SevenNet-0 (machine-learned potential) run on Mo6Al2C (I4/mmm, #139) finished: formation energy = -0.11 eV/atom
PET-OMat-S (machine-learned potential) run on Mg4Pt3Zn (P4/mmm, #123) finished: lowest optical phonon frequency at Γ (imaginary shown as negative) = 61.09 cm-1
SevenNet-l3i5 (machine-learned potential) run on ScPd6Sb (P4/mmm, #123), +2.4% equibiaxial strain in (100), other strain components zero finished: E_strain = 19.09 meV/atom, mean in-plane stress σ∥ (positive = tensile) = 7.234 GPa
r2SCAN run on arsenopyrite-type IrN2, biaxially strained by -1.5% in the (100) plane finished: me* = 1.67 mₑ
HSE06 run on CrVO4-type PVO4 (Cmcm), spins up-down-up-down finished: calculated band gap Eg = 3.31 eV
B1WC run on BiSbS4 (P1, #1) finished: calculated band gap Eg = 1.71 eV
rev-vdW-DF2 run on C2HgN2 (I-42d, #122) (remark: doubtful: it relaxed to a cell whose proportions differ from the given one's by over 8%) finished: hole effective mass (harmonic mean over directions) = 2.030 mₑ
r2SCAN run on PbFe2ZrO6 (R32, #155) finished: calculated band gap Eg = 0.39 eV
PBEsol run on CaAu4Pt2 (I4/mmm, #139) finished: volume per atom = 18.1 A^3/atom
PBEsol run on LaYO2Te (I4mm) finished: calculated minimum vertical band gap = 2.237 eV
PBEsol+DMFT run on RuRhCo2Al4 (I4/mmm, #139) finished: calculated band gap Eg = 0.00 eV
r2SCAN run on NaGaBi (C2/m) finished: formation energy = -0.25 eV/atom
PBEsol run on Fe6AlSi (R-3m, #166) finished: calculated band gap Eg = 0.00 eV
GFN1-xTB (tight binding) run on Bi8Te3 (R-3m), -1% uniaxial strain along [0001] finished: volume per atom = 32.3 A^3/atom
PBEsol run on Sc4RhCo2Hg (R-3m, #166), biaxially strained by -1.2% in the (0001) plane finished: density of electronic states g(E) within roughly 0.2 eV on either side of the Fermi level = 0.637 states/eV per atom, near-EF spin polarization = -4.00 %, largest atomic spin magnetic moment = 0.289 Bohr magnetons, E_strain = 2.664 meV/atom, mean in-plane stress σ∥ (positive = tensile) = -2.116 GPa
PBEsol run on Cu2Ga4S6IBr (P1, #1), at p = 6 GPa finished: volume per atom = 19.8 A^3/atom
PBEsol run on MgLaAlO4 (Aem2, #39) (remark: doubtful) finished: hole effective mass (harmonic mean over directions) = 1.505 mₑ
HSE06 run on PtHgF6 (R-3), -0.8% uniaxial strain along [0001] finished: lattice constant a = 5.322 Å, c-axis length = 14.73 Å, ρ = 7.026 g/cc, mean NN distance = 1.986 Å, minimum first-shell distance around F = 1.939 Å, longest F–X distance (X = first-shell neighbor) = 1.939 Å; vs measured: unstrained PtHgF6 (LiSbF6 type, R-3): a = 5.132 Å, density 7.55 g/cm³ (powder)
HSE06 run on YRu2BP (Cmcm) finished: volume per atom = 14.7 A^3/atom
HSE06 run on Sr2Ca2Sb2Se (I4/mmm, #139) finished: calculated band gap Eg = 1.32 eV
TPSS run on Sc3Ga2Al3P8 (Cmm2, #35) finished: hole effective mass (harmonic mean over directions) = 1.466 mₑ
PBEsol run on Pt3Ni3VSi2 (I-4m2), at 6 GPa finished: R(589 nm) = 65.81 %, refractive index n (λ = 589 nm) = 2.952, imaginary part of the refractive index at 589 nm = 4.349, refractive index n (λ = 193 nm) = 1.360, imaginary part of the refractive index at 193 nm = 2.044
PET-MAD-S 1.6 (machine-learned potential) run on AuHg2InS4 (Cm, #8) (remark: without LO-TO splitting) finished: highest-frequency Γ mode without LO–TO splitting = 320 cm-1
PET-MAD-S 1.6 (machine-learned potential) run on Mg3Y3RhAgAu (P-6) finished: elastic tensor component C44 = 38.60 GPa, Poisson's ratio from the Hill-averaged bulk and shear moduli = 0.348, longitudinal wave velocity of the polycrystalline aggregate = 3.930 km/s, polycrystalline transverse sound velocity = 1.899 km/s, elastic Debye temperature θD = 225.1 K
r2SCAN run on YBr3 (Pmmn) finished: volume per atom = 34.9 A^3/atom
MS2 run on Cs2AuH5 (I4mm, #107) finished: me* = 0.82 mₑ
LDA run on Mg2Ni3As (R-3m) finished: density of electronic states g(E) within roughly 0.2 eV on either side of the Fermi level = 0.522 states/eV per atom
optPBE-vdW run on NbPd7 (Fm-3m, #225), at p = 3 GPa finished: volume per atom = 15.4 A^3/atom
BEEF-vdW run on V5Re6Si (Cmmm), on the lattice of V5Mn6Si finished: density of electronic states g(E) within roughly 0.4 eV on either side of the Fermi level = 0.484 states/eV per atom
LDA run on FeCoPt (P6_3/mmc, #194), at p = 3 GPa finished: magnetic moment per atom = 1.59 μB/atom
r2SCAN run on NbS2, two-dimensional (2D) nanosheet finished: lowest optical phonon frequency at Γ (imaginary shown as negative) = 202.7 cm-1
rVV10 run on C4H8N10O8 (P-1, #2) finished: volume per atom = 9.7 A^3/atom; vs measured: volume 9.79 Å³/atom (296 K, diffraction)